Computed values

## NbAlPbLaO₆ (F4̄3m), biaxial ε∥ = -1.5%, (001) plane
r2SCAN results
density: 7.831 g/cm³
mean nearest-neighbour (NN) spacing: 2.067 Å
minimum distance from Al to its nearest neighbors: 1.867 Å
distance from aluminum to the furthest atom in its first coordination sphere: 1.936 Å
out-of-plane strain ε⊥ for the (001) orientation: 1.612 %

## Mo₇NbN₈ (P3m1)
WC results
cell volume per atom: 10.1 Å3/atom

## ordered Cd₀.₅Hg₀.₂₅Zn₀.₂₅S (P3m1), biaxial ε∥ = -1.6%, (0001) plane
TPSS results
me*: 0.11 m0

## L12 Ir₃Ta (Pm3̄m)
PBEsol results
density of states within about 0.2 eV of the Fermi energy: 0.355 states/eV per atom
Fermi velocity averaged over the Fermi surface: 6.170 10⁵ m/s

## ordered SnS₁.₂₅Se₀.₇₅ (Pm), Pm-ordered, unlike-pair fraction 33%
HSEsol results
computed minimum direct band gap: 1.264 eV
measured: SnS1.25Se0.75 (alloy, P-3m1): optical gap = 1.71 eV (300 K, piezoreflectance)

## zinc-blende InP (F-43m), -0.5% uniaxial strain along [110]
r²SCAN+D3(BJ) results
energy difference ΔE with respect to the unstrained lattice: 0.203 meV per atom
axial stress under uniaxial loading (tensile positive): -0.473 GPa

## WTa₃N₄ (Imm2), biaxial ε∥ = +2%, (010) plane
PBEsol results
density of states within about 0.2 eV of the Fermi energy: 0.281 states/eV per atom
energy difference ΔE with respect to the unstrained lattice: 19.27 meV per atom
mean biaxial stress (tension positive): 14.35 GPa

## GaB₃N₄ (Imm2), pressure: 3 GPa
r²SCAN+rVV10 results
lattice parameter along the a axis: 2.638 Å
c-axis lattice parameter: 4.733 Å
density: 3.388 g/cm³
mean nearest-neighbour (NN) spacing: 1.498 Å
average Ga-site bond length (3 nearest neighbors): 1.701 Å

## α-germanium telluride, biaxial ε∥ = -2.4%, (0001) plane
PBEsol results
out-of-plane strain ε⊥ for the (0001) orientation: 2.317 %

## CuNi₂Co₅ (P3m1)
LDA (VWN) results
density of states within about 0.2 eV of the Fermi energy: 0.971 states/eV per atom
electron spin polarization in an energy window around EF: -64.81 %
largest atomic spin magnetic moment: 1.673 μB

## TiTaO4 (Cmmm)
SevenNet-l3i5 (machine-learned potential) results
ΔE (vs. Cmc21 phase): -122.8 meV per atom

## PbSrAsI (Pmm2)
PBE+D3(BJ) results
cell volume per atom: 45.3 Å3/atom

## w-aluminum nitride
PBE results
lattice parameter along the a axis: 3.129 Å
c-axis lattice parameter: 5.016 Å
density: 3.201 g/cm³
mean nearest-neighbour (NN) spacing: 1.902 Å
minimum distance from Al to its nearest neighbors: 1.902 Å
distance from aluminum to the furthest atom in its first coordination sphere: 1.914 Å
measured: a = 3.112, c = 4.982 Å (wurtzite), density = 3.26 g/cm³ (2H)

## AlGa₅N₆ (R3)
LDA results
remark: doubtful: it includes the strain energy of another functional's geometry
enthalpy of formation: -0.88 eV atom⁻¹

## PbGd₂Se₄ (I4̄2d)
PBE+U results
magnetic moment per atom: 0.00 μB per atom

## rock-salt YS (Fm-3m)
PET-OMAD-S (machine-learned potential) results
VRH shear modulus G: 40.73 GPa
Young's modulus (Voigt–Reuss–Hill average): 107.1 GPa
elastic stiffness coefficient c11: 244.8 GPa
elastic stiffness coefficient c12: 21.95 GPa
elastic stiffness coefficient c44: 17.50 GPa
Poisson's ratio (Voigt–Reuss–Hill average): 0.315
measured: shear modulus = 48.88 GPa (single crystal, isotropic average of ultrasonic single-crystal elastic constants), Young's modulus = 125.5 GPa (single crystal, isotropic average of ultrasonic single-crystal elastic constants), C11 = 250 GPa, C12 = 20 GPa, C44 = 30 GPa, Poisson's ratio = 0.284 (NaCl type, polycrystal)

## MoVNbSc (Pm)
r²SCAN+rVV10 results
remark: doubtful: it includes the strain energy of another functional's geometry
enthalpy of formation: 0.17 eV atom⁻¹

## ReVS₂Se₂ (P3m1)
PBE+D3(BJ) results
density of states within about 0.4 eV of the Fermi energy: 0.687 states/eV per atom
electron spin polarization in an energy window around EF: -6.86 %
largest atomic spin magnetic moment: 0.464 μB

## TiTaC (R3m)
PBEsol results
product of resistivity and electron mean free path in the ab plane: 11.72 10⁻¹⁶ Ω m²
out-of-plane (c-axis) ρλ product: 7.910 10⁻¹⁶ Ω m²

## AlIn₂P₂As (P3m1)
PBEsol results
remark: without LO-TO splitting
highest phonon wavenumber at q = 0 (without LO–TO splitting): 418 cm^-1

## Sn₂PbCaO₆ (I4̄2m)
MACE-MPA-0 (machine-learned potential) results
remark: without LO-TO splitting
highest phonon wavenumber at q = 0 (without LO–TO splitting): 689 cm^-1

## ordered NaMnAs₀.₅Sb₀.₅ (P4mm), uniaxial strain ∥ [110]: +2.4%
PBE0 results
largest atomic spin magnetic moment: 4.179 μB

## Ru₂SnPb₃O₉ (P4/mmm), under biaxial strain of +1.5% in the (110) plane, other dimensions fixed
PBEsol results
remark: doubtful: the average over energy may be far from the value at the Fermi level itself, and can even change the other way
density of states within about 0.4 eV of the Fermi energy: 0.380 states/eV per atom
electron spin polarization in an energy window around EF: -15.73 %

## SnCd₂MgO₄ (Amm2), uniaxial strain ∥ [010]: -1%
optB86b-vdW results
orientationally averaged effective hole mass (harmonic average): 0.604 m0